1. Ba3Al2HfO8 (Cm, monoclinic): rSCAN electron effective mass m* 0.53 m₀
2. Li2TaNbO6 (P4/m, tetragonal): MS2 electron effective mass m* 0.47 m₀
3. Pb3Ta2O8 (C2): PBEsol electron effective mass m* 0.74 m₀
4. LuY2O4Cl (P4/mmm): PBEsol electron effective mass m* 0.51 m₀
5. ordered Zr0.25Hf0.75O2 (Immm, orthorhombic): PBEsol electron effective mass m* 0.82 m₀
6. LISe (Pna2_1, orthorhombic): LDA electron effective mass m* 0.21 m₀
7. yttrium niobate (I-4m2, tetragonal): PBEsol (remark: doubtful) electron effective mass m* 0.46 m₀
8. Ge2STe (Cm): PBE electron effective mass m* 0.17 m₀
9. ordered Si0.5Ge0.5 (C2/m, monoclinic): GFN1-xTB (tight binding) electron effective mass m* 0.32 m₀
10. molybdenum(IV) sulfide, free-standing 2D crystal, -1.2% biaxial strain in its plane: PBEsol electron effective mass m* 0.72 m₀
11. AlGaP2S8 (C2, monoclinic): PBEsol electron effective mass m* 0.75 m₀
12. α-gallia, +3% biaxial strain in the (0001) plane: PBEsol electron effective mass m* 0.20 m₀ [observed: Ga2O3 (alpha (corundum, rhombohedral), R-3c): electron mass = 0.297 m_e (film, in the basal plane, infrared ellipsometry)]
13. AlGa2N3 (Fmm2, orthorhombic): r2SCAN+rVV10 electron effective mass m* 0.21 m₀
14. MoTe2, sheet: MS2 (remark: doubtful) electron effective mass m* 0.57 m₀
15. B3P2As (I-4m2, tetragonal), -0.5% uniaxial strain along [100]: r2SCAN+D3(BJ) electron effective mass m* 0.32 m₀
16. Sc5InN6 (P2/m): PBE electron effective mass m* 0.28 m₀
17. 39R-silicon carbide, +4.5% biaxial strain in the (0001) plane: GFN1-xTB (tight binding) electron effective mass m* 0.69 m₀ [observed: unstrained SiC (phase not stated): electron mass = 0.6 m_e]
18. Pb2SnTiO6 (P4mm): PBEsol (remark: doubtful) electron effective mass m* 0.76 m₀
19. TiBrCl (P4/nmm, tetragonal): PBE (remark: doubtful) electron effective mass m* 1.14 m₀
20. Lu3TaO7 (Cmmm, orthorhombic): vdW-DF-cx electron effective mass m* 0.47 m₀
21. MgZn2Te3 (Imm2, orthorhombic), +2% biaxial strain in the (001) plane: PBEsol electron effective mass m* 0.11 m₀
22. perovskite cesium cadmium fluoride, -2% biaxial strain in the (001) plane: r²SCAN electron effective mass m* 0.42 m₀
23. YGaAl2N4 (P3m1, trigonal), on the lattice of ScGaAl2N4: PW91 electron effective mass m* 0.26 m₀
24. ordered ZnSe0.6Te0.4 (Imm2, orthorhombic): PBE+D3(BJ) electron effective mass m* 0.09 m₀
25. Sc2InAlN4 (P2/m, monoclinic), -3% biaxial strain in the (010) plane: PBE (remark: doubtful) electron effective mass m* 0.51 m₀
26. calcite-type strontium carbonate (R-3c, rhombohedral), -3% uniaxial strain along [1-100]: r²SCAN electron effective mass m* 0.70 m₀
27. cadmium thiogallate (Fd-3m, cubic), +2.4% uniaxial strain along [001], other dimensions held: PBEsol electron effective mass m* 0.10 m₀ [observed: unstrained CdGa2S4 (I-4): electron mass = 0.21 m_e (single crystal, along c, 10 K, analysis of measured exciton spectra)]
28. LiCuHgI4 (P222): optB88-vdW+U (remark: doubtful) electron effective mass m* 0.22 m₀
29. Hf3Si3N8 (R3, rhombohedral), +2.25% shear strain between [0001] and [1-100]: revPBE (remark: doubtful) electron effective mass m* 1.01 m₀
30. rubidium aluminate (Fd-3m, cubic): LDA electron effective mass m* 0.38 m₀
31. thallous fluoride, free-standing 2D crystal: PBEsol electron effective mass m* 0.35 m₀
32. VCoSi (F-43m, cubic): PBEsol electron effective mass m* 0.35 m₀